DFT results

Q: What does r2SCAN meta-GGA give for Ca2BiVO6 (Cmc2_1)?
A: The ΔEf is -2.70 eV per atom.

Q: What does our DFT code (PBEsol) give for Si: silicon with 3 C and 2 N added, structure 07778b?
A: The ΔE vs. initial structure is -2.20 eV.

Q: What does r²SCAN+rVV10, against HSE06's band edges give for the In_Sn defect in ThSnCl6 (P-6)?
A: The depth of the donor charge transition level from the CBM is 2.46 eV, the energy of the defect's acceptor level (E_VBM = 0) is 1.65 eV and the distance of the deepest charge transition level from the closer band edge is 1.65 eV.

Q: What does GGA-PBE give for the (0001) face of SnNbS2 (P6_3/mmc)?
A: The surface formation energy is 0.36 J m-2.

Task: estimate the GGA-PBE result for the (10-11) face of LaNi2 (P6/mmm) (no spin).
Answer: surface formation energy 0.97 J m-2

Task: estimate the r²SCAN, with faces that a learned potential relaxed and DFT didn't result for Ti2ZnN (P63/mmc).
Answer: energy of formation of a 5 nm nanocrystal based on surface slabs optimised with an ML potential instead of DFT -0.906 eV per atom

Measurements on BaCu2SnSe4 (Ama2) find an optical gap of 1.72 eV (roughly, at an unstated temperature).
Q: What does HSE06 hybrid DFT give for BaCu2SnSe4 (Ama2)?
A: The computed band gap is 1.53 eV.

Task: estimate the r2SCAN meta-GGA result for LuOsGa3 (Pm-3m).
Answer: magnetic moment 0.00 μ_B/atom

Task: estimate the r2SCAN meta-GGA result for ZrPd2 (I4/mmm).
Answer: ΔEf -0.79 eV per atom

Task: estimate the DFT code (LDA, rigid bands) result for Br|Ge2Si3|CH3 with 12×10¹² holes per cm².
Answer: energy-gap Stark shift 163 meV, voltage on the gate -1.78 V and capacitance-equivalent oxide thickness 1.56 nm

Q: What does GGA-PBEsol give for LuCuGe (Pnma)?
A: The magnetic moment is 0.00 μ_B/atom.

Task: estimate the r2SCAN meta-GGA result for Ba3AuH5 (P-6m2).
Answer: mass density 5.60 g cm⁻³ and atomization energy per atom 2.96 eV per atom

Task: estimate the GGA-PBE result for SrY4In5 (P4/mmm).
Answer: ΔEf -0.49 eV per atom

Task: estimate the r2SCAN meta-GGA result for Li3Pd2H3 (I4/mmm).
Answer: ΔEf -0.43 eV per atom

Q: What does RPBE give for the (010) face of GdCoGa2 (Cmmm)?
A: The DFT (RPBE) adsorption energy for H* is -0.20 eV, the E_ads of CH3 (RPBE) is 0.57 eV and the relative adsorption energy Ead(H) − Ead(CH3) at the RPBE level is -0.77 eV.

Q: What does VASP (PBEsol with hybrid band edges) give for GaAs with Be impurities at 10^19 cm⁻³, grown at 1000 °C under conditions corresponding to 0.58 on a scale from anion-poor (0) to anion-rich (1)?
A: The log10 p (cm^-3) is 19.00, the log10 of the compensating charge density in e/cm³ is 16.41, the log10 of the solubility limit in cm⁻³ is 20.53 and the chemical potential excess over saturation is -0.724 eV.

Task: estimate the VASP (PBE, rigid bands) result for H|Si6|Cl at +1% strain with 12.5×10¹² holes per cm².
Answer: energy-gap Stark shift -152 meV

Experiment gives SnS (Pnma) a cohesive energy of 682 kJ/mol (heats of formation). Experiment gives SnS (orthorhombic, Pnma) a density of 5.2 g/cm³.
Task: estimate the r2SCAN meta-GGA result for SnS (P213).
Answer: mass density 4.53 g cm⁻³, E_hull (compound itself excluded from the hull) 38 meV/atom and atomization energy per atom 3.56 eV per atom

Task: estimate the r2SCAN meta-GGA result for LuNiGa2 (Cmcm).
Answer: V/N 16.2 Å³/atom

Q: What does r²SCAN+rVV10 give for the (100) surface of RaCuN (P42/mmc)?
A: The work function φ is 2.04 eV.

Task: estimate the PET-MAD corrected by r²SCAN, by classical dynamics result for KNaCd2F6 (Pmc2_1) (element: F, temperature: 800, vacancies: 0) (remark: an upper limit).
Answer: log10 tracer self-diffusion coefficient of fluorine at 800 K with no defects introduced (DFT-corrected force-field MD, value or upper bound) -7.81 cm²/s and log F-ion conductivity (or upper bound) of the defect-free crystal at 800 K -2.71 log₁₀ of S/cm

Task: estimate the r²SCAN+rVV10 result for the (001) face of Li8HgCd3Cl16 (Pm) (another cut) (remark: may be polar).
Answer: surface formation energy 0.48 J m-2

Q: What does PBEsol interface line-up with HSE06 oxide band edges give for TiC on 2.2 nm HfO2 and 0.4 nm SiO2, cap plane with 1 Al, oxygen plane with 3 vacant, contact plane with 4 vacant, second plane with 1 N and 2 O?
A: The effective work function (EWF) is 4.86 eV.

Q: What does HSE06 hybrid DFT give for CsAsO3 (R-3)?
A: The computed direct band gap is 4.56 eV.